Formula, Space group, Method, Remark, Result, lab value
wurtzite GaN, P63mc, r2SCAN0, -, calculated smallest direct gap 4.33 eV, band gap = 3.4 eV (bulk)
LaNi, "Cmcm, No. 63", DFT (PBEsol), -, formation energy from the elements -0.3 eV per atom, formation enthalpy = -49.6 kJ/mol (CrB type)
CrCl₂ (chromous chloride), "Pnnm, No. 58", DFT (PBEsol), -, V/N 22 A^3/atom, volume = 22.88 Å³/atom (diffraction)
CdI2-type vanadium dichloride, -, DFT (PBEsol), -, spin moment of vanadium 2.15 μ_B, -
rock-salt MgS, Fm-3m, BLYP, "of the electrons alone, at long wavelengths", index of refraction (n) 2.28; birefringence δ 0.000, "refractive index = 2.271 (B1, at 589 nm)"
CaMg₂Bi₂, "P3̄m1, No. 164", r2SCAN+D4, -, V/N 30 A^3/atom, "volume = 29.57 Å³/atom (173 K, diffraction)"
ilmenite-type nickel(II) titanate, -, PBE+D3, D3 may have made this false, highest Γ phonon frequency (with NAC) 690 cm^-1, -
spinel trinickel tetrasulfide, -, HSEsol, -, lattice parameter along the a axis 9.456 Å, a = 9.457 Å (polydymite)
chalcopyrite copper indium diselenide, -, DFT (PBEsol), -, formation energy from the elements -0.4 eV per atom, formation enthalpy = -200 kJ/mol
rock-salt scandium mononitride, -, r2SCAN meta-GGA, -, formation energy from the elements -2.2 eV per atom, formation enthalpy = -75 kcal/mol (298 K)
CaO (quicklime), -, DFT (PBE), -, formation energy from the elements -3.0 eV per atom, "formation enthalpy = -634.9 kJ/mol (cubic, 298 K)"
1T-zirconium(IV) sulfide, -, B3LYP, it relaxed far from the starting structure, lattice parameter along the a axis 3.745 Å; cell length c 8.987 Å, "a = 3.662, c = 5.813 Å (octahedral coordination)"
spinel tin(IV) nitride, "Fd3̄m, No. 227", DFT-LDA, -, V/N 13 A^3/atom, -
Ca2Fe2O5, Pnma, optB88-vdW, -, lattice parameter along the a axis 5.452 Å; b lattice parameter 14.735 Å; cell length c 5.544 Å, "a = 5.425, b = 14.784, c = 5.593 Å (300 K, diffraction, on the paper's own axes)"
CeCoIn5, P4/mmm, RPBE, -, net spin moment 0.1 Bohr magnetons per atom, -
cubic Laves phase GdRh₂, -, vdW-DF3-opt2, -, spin moment of gadolinium 6.97 μ_B, -